Calculations on orthorhombic potassium niobium oxide with HSE06 yield a calculated min. direct gap of 4.36 eV.
With HSE06, we obtain for beryllium silicate [I-42d] a calculated min. direct gap of 8.11 eV. Measurements on Be2SiO4 (R-3) find a band gap of 8.5 eV (single crystal, 300 K, estimate from VUV reflection and luminescence excitation spectra).
With HSE06, we obtain for ZrSnO<sub>4</sub> [Cmmm] a calculated min. direct gap of 3.96 eV, a calculated E<sub>g</sub>^SOC of 3.96 eV, a mass density of 6.10 g/cc and a formation energy with respect to competing phases of 35 meV atom⁻¹.
Calculations on LiNbO3-type zinc metatitanate with HSE06 yield a calculated min. direct gap of 4.64 eV. In the lab, ZnTiO3 (R-3) shows a band gap of 3.06 eV.
Calculations on PbCdSiS<sub>4</sub> [Ama2] with HSE06 yield a calculated min. direct gap of 3.35 eV.
With r2SCAN+U, we obtain for Mn<sub>2</sub>FeO<sub>3</sub> [I-4m2] a calculated min. direct gap of 0.55 eV.
With r2SCAN+rVV10, we obtain for ZnSi<sub>2</sub>Te [R3m] a calculated min. direct gap of 1.33 eV.
With HSE06, we obtain for MgP<sub>4</sub>Te [Pmn2<sub>1</sub>] a calculated min. direct gap of 0.45 eV and a calculated E<sub>g</sub>^SOC of 0.36 eV.
Calculations on wadeite-type Tl<sub>2</sub>TiSi<sub>3</sub>O<sub>9</sub> with HSE06 yield a calculated min. direct gap of 4.36 eV and a calculated E<sub>g</sub>^SOC of 4.25 eV.
With r2SCAN+U, we obtain for Lu<sub>2</sub>Mo<sub>2</sub>O<sub>7</sub> [I4<sub>1</sub>/a] a calculated min. direct gap of 1.29 eV.
With HSE06, we obtain for ZnGe<sub>4</sub>P<sub>2</sub> [I4<sub>1</sub>/amd] a calculated min. direct gap of 0.12 eV.
Calculations on Ag<sub>6</sub>TeO<sub>12</sub> [R-3] with HSE06 yield a calculated min. direct gap of 1.20 eV.
Calculations on MoSb<sub>2</sub>O<sub>6</sub> [Aea2] (spin-paired calculation) with r2SCAN yield a calculated min. direct gap of 1.95 eV.
Calculations on CsGdS<sub>2</sub> [P6<sub>3</sub>/mmc] with HSE06 yield a calculated min. direct gap of 3.12 eV.
Calculations on CuPt-ordered Ga<sub>0.5</sub>Al<sub>0.5</sub>As with HSE06 yield a calculated min. direct gap of 1.72 eV.
Calculations on In<sub>3</sub>AsTe<sub>3</sub> [Cm] with HSE06 yield a calculated min. direct gap of 0.45 eV.
With HSE06, we obtain for BiMgGaS<sub>4</sub> [P4/nnc] a calculated min. direct gap of 2.27 eV.
Calculations on BaPrCuFeO5 [P4mm] with r2SCAN+U (remark: 4f levels left out) yield a calculated min. direct gap of 1.05 eV.
Calculations on Cd<sub>4</sub>As<sub>2</sub>Br<sub>3</sub> [Pa-3] with HSE06 yield a calculated min. direct gap of 1.89 eV.
With HSE06, we obtain for thallium arsenic selenide [R3m] a calculated min. direct gap of 1.39 eV. Experimentally, it has a band gap of 1.3 eV.
With HSE06, we obtain for BaB<sub>2</sub>C<sub>8</sub> [Amm2] a calculated min. direct gap of 0.27 eV, a mass density of 2.86 g/cc and a formation energy with respect to competing phases of 12 meV atom⁻¹.
With HSE06, we obtain for Ca<sub>2</sub>Ru<sub>2</sub>O<sub>7</sub> [P2<sub>1</sub>] a calculated min. direct gap of 1.77 eV.
With r2SCAN, we obtain for Tl2Sb2O(PO4)2 [P21/c] a calculated min. direct gap of 3.57 eV.
Calculations on BiCuSe<sub>2</sub> [Pnma] with HSE06+D3 yield a calculated min. direct gap of 1.35 eV, a mass density of 7.56 g/cc and a formation energy with respect to competing phases of 18 meV atom⁻¹.